Computed values

compound & symmetry & measured & functional & volume [Å³ per atom] \\
\hline
orthorhombic red lead & Pbam & Pb3O4 (P42/mbc): volume 18.20 Å³/atom (293 K, diffraction) & PET-MAD-S 1.6 (machine-learned potential) & 17.0 \\
tetragonal Cu₄SnSb & P4mm & - & DFT-PBEsol & 15.6 \\